At the r²SCAN+rVV10 level, ordered ZnTe0.25Se0.75 (#31) shows a maximum acousto-optical figure of merit n⁶p²/(ρv³) for longitudinal sound waves of 4.74 10⁻¹⁵ s³/kg, a maximum Brillouin figure of merit n⁷p²/(ρv) of 26.9 10⁻⁹ m² s/kg, a pressure derivative of the average refractive index (dn/dP) of -2.10 10⁻³ per GPa and a max. stress optical coefficient (SOC) of 18.3 per TPa.
According to r2SCAN, Sc2BiO (P4/nmm) has a width of the photon-energy interval showing hyperbolic behaviour of 0.00 eV, a CIELAB chroma of 0.0, a L* of 72, a CIELAB a* of 0.00, a CIELAB b* of 0.0 and a minimum ħω_p over polarizations of 1.62 eV.
According to r2SCAN, the (013) surface of NiIrSi (#62) (treated as non-magnetic) has a surface energy of 2.1 J m⁻².
At the r²SCAN+rVV10 level, Fe7Ga (P4/mmm) shows a mean imaginary relative permittivity ε″ due to interband transitions in the 800–2500 nm range of 37.5, a volume-normalized absorption cross-section of a small spherical particle in water, averaged over λ = 700–1350 nm of 5.3 μm² per μm³ and a volume-normalized absorption cross-section of a small spherical particle in water, averaged over λ = 400–700 nm of 15.5 μm² per μm³.
At the HSE06+D3 level, BiSb3Se6 (#160) shows a magnetic moment per atom of 0.0 μB/atom.
At the r²SCAN+rVV10 level, ordered GeTe0.5Se0.5 (#160) shows a bulk modulus B_0 of 39 GPa. Experimentally, GeTe0.5Se0.5 (alloy, R3m) has a bulk modulus of 43 GPa (synchrotron powder XRD in a diamond anvil cell).
At the r2SCAN level, Mg2HgTe3 (Cc) shows a static dielectric constant of 11.
At the r2SCAN level, ThCu6Al6 (Immm) shows a theoretical density of 6.72 g/cm³, a decomposition energy (negative if stable) of 24 meV atom⁻¹, a cohesive energy per atom of 4.26 eV per atom and an electronic density of states at the Fermi level N(E_F) of 0.27 per eV per atom.
According to AMSET without the carriers' screening of phonons (r²SCAN's bands fitted to HSE06's, with spin-orbit coupling), ordered ZnSn0.5Ge0.5P2 (#82) has an AMSET hole drift mobility at T = 600 K of 88 cm²/(V s), an AMSET power factor S²σ at optimal hole doping at 600 K of 56.7 μW/(cm K²), a Seebeck coefficient calculated with AMSET at 600 K and a hole concentration of 10¹⁹ cm⁻³ of 430 uV/K, a peak p-type ZT at 600 K with an assumed lattice thermal conductivity of 1.38, an AMSET hole mobility along the second-best axis at 600 K of 85 cm²/(V s) and a Fröhlich scattering rate for holes in the pristine material at 600 K of 35.4 per ps.
At the r2SCAN level, the (101) surface of BaZnSn3 (#107) shows a surface energy of 0.5 J m⁻².
At the Boltzmann equation in r²SCAN level, LaV3O9 (#11) shows a relative coherence contribution to the lattice thermal conductivity at 300 K (BTE, r2SCAN) of 19.00 %, a max-to-min anisotropy ratio of the phonon thermal conductivity at 300 K from r²SCAN BTE calculations of 1.92, a smallest eigenvalue of the κ_L tensor at 300 K (r2SCAN-BTE) of 1.45 W m⁻¹ K⁻¹, a mean relative phonon linewidth at 300 K (BTE, r2SCAN) of 3.00 % and a r2SCAN direction-averaged lattice thermal conductivity κ_L at 300 K of 2.1 W m⁻¹ K⁻¹.
According to r2SCAN, Mn3Al4 (#71) has a ΔH_f of -0.2 eV per atom.
At the r²SCAN+rVV10 level, CaBi4O9 (#36) shows a theoretical density of 8.52 g/cm³, a decomposition energy (negative if stable) of -2 meV atom⁻¹ and a cohesive energy per atom of 4.22 eV per atom.
At the Boltzmann equation in r²SCAN level, spinel cadmium aluminate shows a relative coherence contribution to the lattice thermal conductivity at 300 K (BTE, r2SCAN) of 7.00 %, a max-to-min anisotropy ratio of the phonon thermal conductivity at 300 K from r²SCAN BTE calculations of 1.00, a smallest eigenvalue of the κ_L tensor at 300 K (r2SCAN-BTE) of 11.28 W m⁻¹ K⁻¹, a mean relative phonon linewidth at 300 K (BTE, r2SCAN) of 1.80 % and a r2SCAN direction-averaged lattice thermal conductivity κ_L at 300 K of 11.3 W m⁻¹ K⁻¹.
At the Meep, on r²SCAN level, Y2CoSi2 (C2/m) shows a contrast of the reticle's dense line/space pattern of 95.4 % and a best focus (BF) difference between two pitches on the photomask of 6.3 nm.
According to r²SCAN, from the Fermi surface, HfGe (#63) has an average unscreened plasma frequency of 3.77 eV.
At the HSE06 level, BiScO4 (P2/c) shows a calculated minimum vertical gap between the valence and conduction bands of 2.65 eV.
According to r2SCAN, Tb2Co2Ge (#65) has a theoretical density of 8.78 g/cm³, a decomposition energy (negative if stable) of 151 meV atom⁻¹ and an electronic density of states at the Fermi level N(E_F) of 0.47 per eV per atom.
At the r²SCAN with independent particles and r²SCANh's gap level, YAsTe (#62) (gap: own, wavelength: 589, thickness: 500) shows a polarization-dependent absorption edge shift of 0.33 eV, a linear absorption coefficient at a wavelength of 589 nm of 27.42 per μm, a photovoltaic efficiency limit for an absorber thickness of 500 nm of 20.9 % and an ε_∞ (IPA) of 16.45.
According to r2SCAN, Hf2PSe2 (R-3m) has a theoretical density of 8.03 g/cm³, a decomposition energy (negative if stable) of 16 meV atom⁻¹, a cohesive energy per atom of 5.76 eV per atom and an electronic density of states at the Fermi level N(E_F) of 0.25 per eV per atom.
At the r2SCAN level, Nb2BN (#63) shows a bulk resistivity at room temperature of 24 micro-ohm cm.
According to r2SCAN, ErPdSb (#216) has a r2SCAN λ_ep at a hole doping of 0.05 h⁺/atom of 0.107, a logarithmic average phonon frequency ω_log at 0.05 holes per atom in r2SCAN of 14.3 meV, an anisotropic T_c at a doping of 0.05 holes per atom (r2SCAN) of 0.0 K and a r2SCAN superconducting transition temperature at a doping of 0.05 holes per atom of 0.0 K.
At the r2SCAN level, Chevrel-phase Mo3Se4 shows a middle principal plasma frequency normalised by the highest of 1, a flat-surface solar absorptance of 63 %, a daylight transmittance at a film thickness of 200 nm of 0.00 %, a −ε_1/ε_2 at 555 nm of 0.00, a power reflection coefficient at 555 nm of 38 % and an absolute reflectance anisotropy between polarizations at 555 nm of 2 points.
According to r2SCAN, Ti2GeN (#194) has a superconducting gap variation across the Fermi surface (r2SCAN, SOC-corrected where applicable) of 81 %, a defect-free London length λ_L of 46 nm, a ξ_clean (r²SCAN, incl. spin-orbit coupling correction, if any) of 382 nm, a product λ⟨ω²⟩ of EPC constant and mean square phonon frequency in r2SCAN, with any SOC correction of 629 meV² and a r2SCAN logarithmically averaged phonon energy ħω_log, with the spin-orbit coupling correction if any of 27.6 meV.